Simulation summary

Compound, Symmetry, Case, experimental value, Functional, Remark, Result
WSTe, -, 2D sheet, -, DFT-HSE06, doubtful, electron affinity 4.32 eV
hexagonal FeTe, -, -, -, PW91, -, net magnetic moment 0.94 μB/atom
V2TaN3, I4/mmm, -, -, DFT-r2SCAN, -, volume 9.5 Å³/atom
YLaO3, C2/m, -2% biaxial strain in the (001) plane, -, DFT-PBEsol, -, mean electron effective mass 1.28 m_e
ordered Ga1.5In0.5O3, Cm, -, Ga1.5In0.5O3 (alloy): band gap = 4.55 eV (PLD film), HSE06@PBE, -, calculated band gap 2.87 eV
Ti2KCP, P4mm, -, -, r2SCAN+SOC, doubtful: it includes the strain energy of another functional's geometry, formation energy -0.59 eV/atom
ordered W0.5Mo0.5O3, -, "2D sheet, -0.8% biaxial strain in its plane", -, DFT-PBEsol, doubtful: the gap is so narrow that the bands may be crossed or inverted, calculated band gap 0.02 eV
CuCdSSe, Pmm2, -, -, DFT-PBE, without LO-TO splitting, highest zone-center phonon frequency 286 cm-1
GaAu2Gd2P, P-6m2, -, -, DFT-r2SCAN, doubtful: it includes the strain energy of another functional's geometry, formation energy -0.89 eV/atom
MgZn4S3Se2, R3m, "-2.4% biaxial strain in the (0001) plane, other dimensions held", -, vdW-DF-cx, -, "hole mass (harmonic mean over directions) 0.373 m_e; energy relative to the unstrained cell 11.87 meV/atom; mean in-plane stress, positive in tension -3.804 GPa"
W7HfN8, Cmmm, -, -, r2SCAN+rVV10, -, density of states within about 0.4 eV of the Fermi level 0.470 states/eV per atom
ordered Zr0.5Ti0.5Si, Pmm2, at 15 GPa, -, MACE-MPA-0 (machine-learned potential), doubtful: it relaxed to a cell whose proportions differ from the given one's by over 8%, volume 14.5 Å³/atom
CrVSe2, C2/m, "+2% biaxial strain in the (001) plane, other dimensions held", -, DFT-PBEsol, -, net magnetic moment 0.00 μB/atom
CsRbGe2Cl6, Pm, -, -, DFT-PBEsol, -, lattice constant a 5.830 Å; lattice constant b 7.016 Å; lattice constant c 7.958 Å; density 3.066 g/cm³; mean distance to the nearest neighbour 2.543 Å; β of the conventional cell 106.4 °
Si3CO8, C2/m, -, -, DFT-PBE, -, volume 8.0 Å³/atom
ordered RuGe0.5Si0.5, P21, +0.8% uniaxial strain along [001], "unstrained RuGe0.5Si0.5 (alloy, P213): band gap = 0.2 eV (electrical transport)", optB88-vdW, doubtful: the gap is so narrow that the bands may be crossed or inverted, calculated smallest direct gap 0.285 eV
SnCuO3, C2/m, -, -, SevenNet-l3i5 (machine-learned potential), without LO-TO splitting, highest zone-center phonon frequency 608 cm-1
ordered Al0.5In0.5N, P3m1, -, -, DFT-PBEsol, doubtful, mean electronic relative permittivity 6.359; long-wavelength refractive index (mean over directions) 2.522
TiHfCN, P4/mmm, -, -, MACE-MPA-0 (machine-learned potential), -, shear modulus (Hill average) 192.1 GPa; Young's modulus (Hill average) 467.4 GPa; elastic constant C11 545.2 GPa; elastic constant C12 177.2 GPa; elastic constant C13 114.1 GPa; elastic constant C33 573.1 GPa
BeBrCl, Ima2, +1% uniaxial strain along [001], -, PBE+D3(BJ), doubtful, hole mass (harmonic mean over directions) 3.247 m_e
Zn7S4Se3, R3m, -2.4% biaxial strain in the (0001) plane, -, DFT-PBEsol, -, lattice constant a 3.781 Å; lattice constant c 67.55 Å; density 4.903 g/cm³; mean distance to the nearest neighbour 2.339 Å; shortest distance from Se to its first shell of neighbours 2.382 Å; longest distance from Se to its first shell of neighbours 2.432 Å
ZrHfCa2O6, Fm-3m, -, -, HSE06@PBE, -, calculated band gap 5.41 eV
CdZnS2, R3m, -, -, Stillinger-Weber (force field), -, volume 22.2 Å³/atom
Si4C3Ge, Amm2, +2% uniaxial strain along [001], -, DFT-r2SCAN, -, lattice constant a 3.192 Å; lattice constant b 6.628 Å; lattice constant c 9.628 Å; density 3.603 g/cm³; mean distance to the nearest neighbour 1.962 Å; shortest distance from Ge to its first shell of neighbours 2.224 Å